{"formula": "AgW4", "sg": "I4/mmm, tetragonal", "xc": "MACE-MPA-0 (machine-learned potential)", "average volume per atom [Å3/atom]": 16.4}
{"formula": "Hf2TiS3", "sg": "P-62c", "xc": "r²SCAN", "theoretical band-gap energy [eV]": 0.00}
{"formula": "Fr2NbSeCl5", "sg": "I4mm", "xc": "r²SCAN", "average volume per atom [Å3/atom]": 33.6}
{"formula": "HfPbSi2O8", "sg": "I-4m2", "xc": "r2SCAN0+SOC", "average volume per atom [Å3/atom]": 10.9}
{"formula": "SiV2", "sg": "I4/mcm, tetragonal", "case": "on the lattice of Mo2Si", "xc": "HSE06", "remark": "without LO-TO splitting", "maximum zone-center phonon frequency (no LO-TO splitting) [cm⁻¹]": 459}
{"formula": "ScGaN2", "sg": "Pmc21", "case": "on the lattice of ScAlN2", "xc": "LDA", "theoretical direct band gap [eV]": 1.624}
{"formula": "CaFeOS", "sg": "P21", "case": "-1.2% biaxial strain in the (100) plane", "xc": "HISS", "theoretical band-gap energy [eV]": 4.11, "experiment": "unstrained CaFeOS (polar hexagonal layered, CaZnOS type, P63mc): band gap = 1.43 eV (powder, diffuse reflectance UV-visible spectroscopy)"}
{"formula": "Hf2Ru3Sn", "sg": "P-3m1, trigonal", "xc": "PET-OMat-S (machine-learned potential)", "compression modulus [GPa]": 192}
{"formula": "Hg3MgSe3Te", "sg": "Cm, monoclinic", "xc": "r²SCAN", "crystal density [g/cm^3]": 6.816, "average nearest-neighbor distance [Å]": 2.640, "unit-cell parameter a [Å]": 8.813, "lattice parameter b [Å]": 8.807, "lattice parameter c [Å]": 7.606, "lattice angle β of the conventional cell [degrees]": 125.1}
{"formula": "bismuth sulfoiodide", "sg": "P3m1, trigonal", "xc": "HSE06+D3", "theoretical band-gap energy [eV]": 2.53, "experiment": "BiSI (Pnma): optical gap = 1.56 eV (light polarised E parallel to c)"}
{"formula": "Ag2Ba3CaIr2N2", "sg": "Fmmm, orthorhombic", "xc": "PBEsol", "compression modulus [GPa]": 71}
{"formula": "YScPdCu", "sg": "Amm2", "xc": "LDA", "remark": "doubtful: it includes the strain energy of another functional's geometry", "formation energy from the elements [eV per atom]": -0.54}
{"formula": "MgNaSb", "sg": "F-43m, cubic", "xc": "PBEsol", "remark": "without LO-TO splitting", "maximum zone-center phonon frequency (no LO-TO splitting) [cm⁻¹]": 202}
{"formula": "Li2InRhO4", "sg": "P2/m", "xc": "SevenNet-0 (machine-learned potential)", "compression modulus [GPa]": 103}
{"formula": "OTi6", "sg": "P-31m, trigonal", "case": "+2% biaxial strain in the (11-20) plane", "xc": "vdW-DF-C09", "near-Fermi-level density of states (DOS, window half-width ≈ 0.2 eV) [states/eV per atom]": 0.812, "strain energy [meV/atom]": 8.525, "average in-plane normal stress (+ tensile, − compressive) [GPa]": 4.355}
{"formula": "NaMgAsO4", "sg": "I-4", "case": "at 10 GPa", "xc": "r²SCAN", "remark": "without LO-TO splitting", "maximum zone-center phonon frequency (no LO-TO splitting) [cm⁻¹]": 883}
{"formula": "As2In5N3", "sg": "C2, monoclinic", "xc": "r²SCAN", "minimum optical phonon frequency ω_min at the Γ point (imaginary modes negative) [cm⁻¹]": 74.54}
{"formula": "BaCu4O6Pb", "sg": "C2/m, monoclinic", "xc": "HSE06", "formation energy from the elements [eV per atom]": -0.86}
{"formula": "BaO6SrTe2", "sg": "R-3, rhombohedral", "xc": "MACE-MPA-0+D3(BJ) (machine-learned potential)", "C44 [GPa]": 16.99, "Voigt-Reuss-Hill Poisson ratio ν_VRH": 0.306, "longitudinal sound speed in the polycrystalline material [km s⁻¹]": 3.675, "v_t (polycrystal) [km s⁻¹]": 1.944, "Debye temperature from elastic constants [K]": 240.1}
{"formula": "AuHfIn", "sg": "F-43m, cubic", "xc": "PBEsol", "theoretical band-gap energy [eV]": 0.35}
{"formula": "HfIr3Sc2", "sg": "P2/m, monoclinic", "xc": "AM05", "near-Fermi-level density of states (DOS, window half-width ≈ 0.4 eV) [states/eV per atom]": 0.428}
{"formula": "zinc-blende CdTe", "sg": "F-43m", "xc": "PET-OMAD-S (machine-learned potential)", "G_H [GPa]": 13.58, "Young's modulus E in the Hill approximation [GPa]": 36.66, "C11 [GPa]": 51.54, "C12 [GPa]": 35.43, "C44 [GPa]": 19.25, "Voigt-Reuss-Hill Poisson ratio ν_VRH": 0.350, "experiment": "shear modulus = 14.2 GPa, Young's modulus = 35.9 GPa (ceramic, 298 K, hot pressed), C11 = 53.5 GPa (300 K), C12 = 38.3 GPa (cubic, single crystal, 77 K, ultrasonic or resonance frequency), C44 = 19.9 GPa (cubic, single crystal), Poisson's ratio = 0.4"}
{"formula": "BeMgSi2As4", "sg": "I-42m", "case": "on the lattice of BeMgGe2As4", "xc": "HSE06", "theoretical band-gap energy [eV]": 0.91}
{"formula": "IInO6Ra", "sg": "P312, trigonal", "xc": "LDA", "theoretical direct band gap [eV]": 2.200}
{"formula": "GdTaO4", "sg": "P2/c", "case": "+2% biaxial strain in the (001) plane, other dimensions held", "xc": "r²SCAN", "remark": "without LO-TO splitting", "maximum zone-center phonon frequency (no LO-TO splitting) [cm⁻¹]": 784}
{"formula": "2-manganese tetraphosphide", "sg": "P-1, triclinic", "case": "-2% biaxial strain in the (010) plane", "xc": "r²SCAN", "theoretical band-gap energy [eV]": 0.62, "experiment": "unstrained MnP4 (monoclinic 8-layer (8L), C2/c): band gap = 0.28 eV (single crystal, thermal gap, twice the resistivity activation energy, resistivity vs temperature)"}
{"formula": "KLuO2", "sg": "R-3m, rhombohedral", "xc": "PBEsol", "formation energy from the elements [eV per atom]": -2.57}
{"formula": "Se3SnTeZn3", "sg": "R3m, rhombohedral", "xc": "r2SCAN+SOC", "remark": "doubtful: it includes the strain energy of another functional's geometry", "formation energy from the elements [eV per atom]": -0.56}
{"formula": "FeCo2PdN", "sg": "P4/mmm", "case": "+1.12% shear strain between [110] and [001]", "xc": "HSE06", "net magnetization [Bohr magnetons per atom]": 1.42}
{"formula": "TiNBr", "sg": "R-3m", "case": "-3% uniaxial strain along [11-20]", "xc": "optB88-vdW", "minimum optical phonon frequency ω_min at the Γ point (imaginary modes negative) [cm⁻¹]": 78.84}
{"formula": "NNaSr", "sg": "I4mm, tetragonal", "xc": "LDA", "formation energy from the elements [eV per atom]": 0.07}
{"formula": "AlMnPtRu", "sg": "F-43m, cubic", "xc": "HSE06", "minimum optical phonon frequency ω_min at the Γ point (imaginary modes negative) [cm⁻¹]": 177.1}